Simulation summary

formula & symmetry & case & expt. & functional & remark & result \\
\hline
orthorhombic tin monoselenide & Pnma & - & smallest direct gap = 1.05 eV (orthorhombic layered Pmcn, 300 K, polarised white-light reflection/transmission) & LDA (VWN) & - & calculated minimum direct energy gap 0.659 eV \\
orthorhombic TiZrHfN$_{3}$ & Imm2 & V$_{N}^{×}$ center (site 3 of 3), 30-atom supercell, referenced to the pure elements & - & PET-OMAD-S (machine-learned potential) & - & E$_{f}$ 3.14 eV \\
MgGePb2N4 & I-4 & Ag substituting for Ge, 1 in 4 & - & PBEsol & - & ΔE$_{sub}$ 3.48 eV \\
monoclinic Ge$_{2}$Si$_{3}$ & C2/m & (001)-oriented surface, 10.6 Å layer with hydrogen surface passivation & - & PBE & doubtful: it includes the strain energy of another functional's geometry & excess energy per unit surface area vs. the bulk and free H$_{2}$ molecules 0.453 J m-2 \\
hexagonal niobium monocarbide & P6$_{3}$/mmc & (0001)-oriented surface, slab thickness = 6.7 Å & NbC (Fm-3m): mean surface energy = 2.35 J/m² & MACE-MPA-0 (machine-learned potential) & - & specific surface energy 2.09 J m-2 \\
rhombohedral magnesium metasilicate & R3c & (11-20)-oriented surface, slab thickness = 9.7 Å & - & PBEsol+D3(BJ) & - & ionization potential 6.41 eV \\
monoclinic Al$_{7}$Cu & P2/m & Sn$_{Al}$ center (site 2 of 5), sublattice concentration 1/28 & - & PBE+D3(BJ) & doubtful: it includes the strain energy of another functional's geometry & ΔE$_{sub}$ 0.77 eV \\
PbSnSe2 & R-3m & - & - & r2SCAN & - & calculated gap between the highest occupied and lowest unoccupied levels 0.027 eV \\
AlBN$_{2}$ & - & (11-20) surface slab, ≈9-Å-thick layer, film plane {110} in the underlying cubic frame, outermost N exchanged for P & - & HSE06@PBE & - & calculated minimum direct energy gap 3.070 eV \\
monoclinic Ti$_{3}$ZrSi$_{4}$ & Pm & V$_{Ti}^{×}$ center (site 3 of 3), supercell size: 32 atoms & - & PBEsol & - & average outward displacement of the defect's nearest neighbors -0.051 Å; maximum atomic displacement in the host lattice 0.104 Å \\
monoclinic WNbO$_{4}$ & P2$_{1}$/c & - & - & PBEsol & - & density of states within about 0.4 eV of the Fermi energy 0.932 states/eV per atom \\
LaB6 & Pm-3m & neutral B vacancy, 28-atom cell, La-rich & - & PET-MAD-S 1.6 (machine-learned potential) & - & E$_{f}$ 2.43 eV \\
monoclinic Ti$_{3}$Zr$_{2}$N$_{5}$ & C2/m & (001)-oriented surface, slab thickness = 9.8 Å & - & PET-MAD-S 1.6 (machine-learned potential) & - & specific surface energy 2.01 J m-2 \\
SnPtS2Se2 & Pm & sheet, 3 layers & - & HSE06 & - & calculated minimum direct energy gap 1.534 eV \\
tetragonal NiCoHfSi$_{2}$ & I-4m2 & (100)-oriented surface, slab thickness = 3.7 Å & - & PBE+rVV10L & doubtful: it includes the strain energy of another functional's geometry & specific surface energy 2.39 J m-2 \\
cubic silicon diphosphide & - & (001)-oriented surface, slab thickness = 8.5 Å & - & optB86b-vdW & doubtful & workfunction 5.14 eV \\
orthorhombic GaLaBaO$_{4}$ & P2$_{1}$2$_{1}$2$_{1}$ & Cd$_{Ga}$ center, sublattice concentration 1/4 & - & PBE+D3(BJ) & doubtful: it includes the strain energy of another functional's geometry & ΔE$_{sub}$ 3.82 eV \\
orthorhombic OsB2 & Pmmn & - & - & PBE & - & density of states within about 0.2 eV of the Fermi energy 0.205 states/eV per atom \\
molybdenum ditelluride & - & two-dimensional (2D) nanosheet & - & HSE06 & - & ionization potential 5.22 eV \\
trigonal In$_{2}$SeS & P-3m1 & two-dimensional (2D) nanosheet, 2 layers thick & - & revPBE+D3(BJ) & - & ionization potential 5.89 eV \\
orthorhombic Ti$_{2}$NbHf$_{2}$C$_{5}$ & Imm2 & - & - & SCAN & - & calculated electronic band gap 0.00 eV \\
GeSi14C & P3m1 & neutral Si vacancy (site 3 of 14), 48-atom cell, from the pure elements & - & LDA & doubtful: it includes the strain energy of another functional's geometry & E$_{f}$ 3.04 eV \\
Ta2O5 & Cmmm & (110) surface, 3.7 Å film & - & PBE & - & average nearest-neighbor distance 1.897 Å; film thickness measured between the outermost atomic centers 2.336 Å; shortest interatomic contact 1.827 Å \\
MoW2N3 & R32 & P substituting for N, 1 in 12 & - & PBE & - & ΔE$_{sub}$ 0.72 eV \\
hexagonal Sn$_{5}$Ba & P6/mmm & (11-20)-oriented surface, slab thickness = 8.0 Å & - & r2SCAN & doubtful & density of states within about 0.2 eV of the Fermi energy 0.633 states/eV per atom \\
wurtzite zinc sulphide & P6$_{3}$mc & (10-10)-oriented surface, slab thickness = 16.4 Å & ZnS (phase not stated): ionisation energy = 7.5 eV & PBE & - & ionization potential 5.97 eV \\
1T-platinum ditelluride & - & V$_{Pt}^{×}$ center, 27-atom cell, Te-rich growth conditions & - & PBEsol & - & E$_{f}$ 0.66 eV \\
tetragonal CdMgSe$_{2}$ & I-42d & - & - & PBE0@PBE & - & calculated electronic band gap 3.15 eV \\
monoclinic Mo$_{2}$Ti$_{2}$ZrHfN$_{6}$ & Pm & - & - & r2SCAN & - & theoretical density 8.383 g/cm³; average nearest-neighbor distance 2.113 Å; a 5.418 Å; lattice constant b 3.068 Å; unit-cell edge length c 7.646 Å; conventional unit cell angle β 91.21 deg \\
cubic nickel disilicide & Fm-3m & - & volume = 13.17 Å³/atom (diffraction) & RPBE & - & volume per atom 13.7 Å3/atom \\
WC-type NbN & P-6m2 & (11-20) surface, 10.3 Å film & NbN (phase not stated): work function = 3.92 eV & PW91 & - & workfunction 4.11 eV \\
Pt2Pd3 & C2/m & - & - & EAM (force field) & - & lowest zone-centre optic mode frequency (negative when imaginary) 84.01 cm^-1 \\